* CeZn2GaAl (space group Imm2): r2SCAN meta-GGA net magnetic moment μ 0.19 μB/atom
* NaMoIn2F6 (space group Fm-3m): MVS net magnetic moment μ 0.30 μB/atom
* tetragonal TiNbCoSi2 (space group I-4m2, #119), pressurized to 5 GPa: GGA-PBEsol net magnetic moment μ 0.33 μB/atom
* monoclinic FeC2N2S2 (space group C2/m, #12), [100] axis strained uniaxially by +0.75%: HISS (remark: not the ground state) net magnetic moment μ 0.57 μB/atom
* hexagonal iron germanide (space group P6/mmm, #191), [1-100] axis strained uniaxially by -2.4%: r2SCAN meta-GGA net magnetic moment μ 1.09 μB/atom; vs measured: unstrained FeGe (cubic B20, P213): saturation moment per atom = 0.5 μB
* rhombohedral Cd3MnSe4 (space group R3m, #160): r2SCAN meta-GGA (remark: not the ground state) net magnetic moment μ 0.62 μB/atom
* cubic Laves phase YbCo2, under biaxial strain of +1% in the (001) plane: DFT-LDA (remark: 4f moments left out) net magnetic moment μ 0.43 μB/atom
* orthorhombic WCrO4 (space group Immm, #71): AM05 net magnetic moment μ 0.00 μB/atom
* CuCl3 (space group C2/m), -3.6% uniaxial strain along [001], other dimensions held: HSE06+D3(BJ) net magnetic moment μ 0.00 μB/atom
* RbVBr3 (space group P63/mmc): mTASK (remark: not the ground state) net magnetic moment μ 0.60 μB/atom
* rhombohedral Ta2FeZn3 (space group R-3m, #166): GGA-PBEsol (remark: not the ground state) net magnetic moment μ 0.00 μB/atom
* hexagonal MnAu5 (space group P-62m, #189), +6.75% shear deformation between [0001] and [1-100]: r²SCAN+rVV10 net magnetic moment μ 0.75 μB/atom
* Mn2Ge (space group P63/mmc): PBEsol+SOC net magnetic moment μ 1.36 μB/atom
* orthorhombic TiCoIrAl (space group Pmmm, #47): DFT-LDA (remark: doubtful: the run may have ended in a false, metastable or unconverged electronic or spin state) net magnetic moment μ 0.00 μB/atom
* α-O (space group C2/m): r²SCAN+D3(BJ)+SOC net magnetic moment μ 1.00 μB/atom
* monoclinic Cu2AgNi3O6 (space group C2/m, #12): HSE06 hybrid DFT (remark: doubtful) net magnetic moment μ 0.25 μB/atom